Computed values

| formula | symmetry | case | observed | theory | computed VBM–CBM gap [eV] |
|---|---|---|---|---|---|
| (11-20) AlB2-type BaGa<sub>2</sub> surface | - | 17.5 Å film | - | vdW-DF-cx | 0.0 |
| AgHg<sub>2</sub>AlSe<sub>4</sub> | I-42m | - | - | HSE06 | 0.9 |
| La<sub>2</sub>Cu<sub>2</sub>Ga | P4/mbm | - | - | PBEsol | 0.0 |
| Mg<sub>2</sub>RhCoSb<sub>2</sub> | Ibam | - | - | PBEsol | 0.0 |
| CsKLi<sub>2</sub>Cd<sub>2</sub>O<sub>4</sub> | Cm | - | - | MN12-L | 1.3 |
| (010) ScIn<sub>2</sub>GaN<sub>4</sub> surface | C2/m | 4.8 Å film | - | r2SCAN | 0.0 |
| SiTe | R-3m | - | SiTe (amorphous): optical gap 1.24 eV (mobility edge to mobility edge transition, pump-probe reflectivity) | HSE06 | 0.0 |
| ScIn<sub>3</sub>Ga<sub>4</sub>O<sub>12</sub> | C2/m | - | - | HISS+SOC | 4.7 |
| (001) pyroxene-type BiGaO<sub>3</sub> surface | - | 5.0 Å film | - | HISS | 4.3 |
| Ta3Nb2W5 | P2/m | (110) surface, 4.7 Å film | - | r²SCAN+SOC | 0.0 |
| (110) Sr<sub>2</sub>Au<sub>2</sub>Bi surface | Cmmm | 9.0 Å film | - | PBEsol | 0.0 |
| CsBr<sub>2</sub>F | P4/mmm | - | - | HSE06 | 3.3 |
| KBr | R3m | - | KBr (Fm-3m): band gap 7.4 eV | r²SCAN+D4 | 4.9 |
| Mn<sub>2</sub>Rh<sub>2</sub>CoIrSi<sub>2</sub> | P-4m2 | - | - | optPBE-vdW | 0.0 |
| (100) IrRh<sub>2</sub>Zn surface | I-4m2 | 3.8 Å film | - | HSE06 | 0.0 |
| (100) NbPt<sub>4</sub>Pd<sub>2</sub> surface | C2/m | 8.7 Å film | - | HSE06 | 0.0 |
| ordered Sn<sub>2.5</sub>Ge<sub>0.5</sub>N<sub>4</sub> | R-3m | - | - | HSE06 | 1.5 |
| Cd<sub>4</sub>SeS<sub>2</sub>Te | Cm | - | - | PBEsol | 0.4 |
| (10-10) ordered Sn<sub>0.5</sub>Ge<sub>0.25</sub>Si<sub>0.25</sub> surface | P-3m1 | 3.7 Å film, hydrogen-capped | - | PBEsol | 0.4 |
| (001) Mn<sub>2</sub>Fe surface | C2/m | 11.2 Å film | - | PBEsol | 0.0 |
| FeCoNi3 | I4mm | (100) surface, 7.4 Å film | - | HSE06 | 0.0 |
| InSnTe | R-3m | 2D form, 1 layer | - | HSE06+D3(BJ) | 0.9 |
| CoNiCuAl<sub>3</sub> | P4mm | - | - | SOGGA | 0.0 |
| (110) Sr<sub>2</sub>V<sub>2</sub>O<sub>7</sub> surface | C2/m | 17.6 Å film | bulk Sr2V2O7 (P-1): band gap 2.97 eV (powder, UV-visible absorption edge) | HISS+SOC | 5.7 |
| UIrAl | P-62m | - | - | r2SCAN | 0.0 |
| VSn<sub>2</sub>Se<sub>6</sub> | R-3 | 2D form, 2 layers | - | optB88-vdW | 0.0 |
| TaCo<sub>6</sub>Si<sub>6</sub> | P6/mmm | - | - | HSE06 | 0.0 |
| (001) WRu<sub>2</sub> surface | I4<sub>1</sub>/amd | 5.9 Å film | - | r2SCAN | 0.0 |
| HfZr2N | Cmc21 | (100) surface, 6.4 Å film | - | HSE06 | 0.0 |
| Cs2PoCl2Br4 | I4/mmm | (101) surface, 6.3 Å film | - | HSE06 | 3.8 |
| (110) IrCo<sub>4</sub>Al<sub>5</sub> surface | P4/mmm | 8.1 Å film | - | BEEF-vdW | 0.0 |
| Na<sub>2</sub>SrO<sub>2</sub> | P-3m1 | - | - | HSE06 | 4.3 |